Calculated properties

3C-SiC [F-43m], -1% uniaxial strain along [001]
functional: r2SCAN
lowest zone-center optical phonon frequency (negative if imaginary): 801.3 cm^-1

magnesium zinc oxide (Mg3Zn5O8) [Pm], under biaxial strain of +2% in the (001) plane
functional: HSE06@PBE
theoretical E_gap: 3.18 eV

Cs2PbMgBr6 [P4/mmm]
functional: r2SCAN
mh* (harmonic average over directions): 0.220 m₀

GeSi3C3Sn [R3m]
functional: PET-OMAD-S (machine-learned potential)
incompressibility: 138 GPa

HfSiN2 [P4/mmm]
functional: r2SCAN+rVV10
volume: 11.0 A^3/atom

Cd4P6ICl [C2], +0.8% biaxial strain in the (010) plane
functional: r2SCAN
mh* (harmonic average over directions): 0.547 m₀
strain energy per atom: 0.582 meV per atom
mean biaxial stress (tension positive): 0.647 GPa

hexagonal Mn2P, using the Ru2P cell parameters
functional: PBE
net magnetic moment μ: 1.65 μB/atom

CoPt2Ni [Pmmm]
functional: PBEsol
cell parameter a: 2.666 Å
b lattice parameter: 3.620 Å
unit cell dimension c: 5.336 Å
calculated density: 16.38 g/cm³
average nearest-neighbour interatomic distance: 2.613 Å
shortest Ni–X distance (X in the first shell): 2.615 Å

GeF4, sheet
functional: PBE
me*: 0.75 m₀

potassium lithium tantalum oxide (KLiTa2O6) [R3m]
functional: PBE
me*: 0.64 m₀

diamond cubic Si [Fd-3m]
functional: r2SCAN+rVV10
volume: 20.0 A^3/atom
observed: volume = 20.02 Å³/atom (diffraction)

SnSi2 [P3m1], -3.6% biaxial strain in the (0001) plane
functional: GFN1-xTB (tight binding)
strain energy per atom: 16.48 meV per atom
mean biaxial stress (tension positive): -2.365 GPa

CuAu-ordered AlGaAs2, uniaxial [100] strain of -0.5%
functional: LDA
unit cell dimension c: 5.621 Å
calculated density: 4.641 g/cm³
average nearest-neighbour interatomic distance: 2.427 Å
shortest As–X distance (X in the first shell): 2.426 Å
d_max from As to its first coordination shell: 2.431 Å
strain averaged over the two transverse directions: 0.122 %

AlB2-type TaB2
functional: PBEsol
elastic constant C13: 209.2 GPa
elastic constant C33: 487.1 GPa
elastic constant C44: 232.3 GPa
Poisson's ratio (Hill): 0.224
aggregate compressional wave velocity VP: 6.999 km/s
polycrystalline transverse sound velocity: 4.174 km/s

SrTl intermetallic [Pm-3m], +2.4% biaxial strain in (001), no Poisson relaxation
functional: PBE
remark: without LO-TO splitting
highest-frequency Γ mode without LO–TO splitting: 79 cm^-1

tantalum niobium nitride (TaNbN) [P3m1], uniaxial [0001] strain of +1%
functional: PBEsol
cell parameter a: 3.086 Å
unit cell dimension c: 4.858 Å
calculated density: 11.93 g/cm³
average nearest-neighbour interatomic distance: 2.155 Å
shortest N–X distance (X in the first shell): 2.151 Å
d_max from N to its first coordination shell: 2.163 Å

chalcopyrite ZnSnSb2
functional: r2SCAN
calculated density: 5.623 g/cm³
average nearest-neighbour interatomic distance: 2.693 Å
cell parameter a: 6.313 Å
unit cell dimension c: 12.67 Å
average nearest-neighbor distance at the 4-coordinate Sb site: 2.740 Å
observed: density = 5.752 g/cm³ (chalcopyrite, X-ray), a = 6.28, c = 12.56 Å (chalcopyrite)

BeZnS2 [P3m1]
functional: GW (G0W0@PBE)
theoretical E_gap: 4.40 eV

MgCdHf2O6 [R3]
functional: PBE
volume: 12.6 A^3/atom

copper chromium sulfide (CuCrS2) [R-3m], uniaxial [0001] strain of -1%
functional: PBEsol
me*: 0.66 m₀

Ge2Sb2S5 [P-3m1]
functional: LDA
remark: doubtful: the gap is so narrow that the bands may be crossed or inverted
theoretical E_gap: 0.10 eV

niccolite (NiAs), under 2.5 GPa pressure
functional: PBE
volume: 14.3 A^3/atom
observed: NiAs (P63/mmc) at ambient pressure: volume = 14.07 Å³/atom (diffraction)

silver tantalum niobium oxide (Ag2TaNbO6) [R-3]
functional: PBEsol
mh* (harmonic average over directions): 1.722 m₀

Cd3GeO4 [Cm]
functional: r2SCAN+rVV10
average nearest-neighbor distance at the 4-coordinate Cd site: 2.305 Å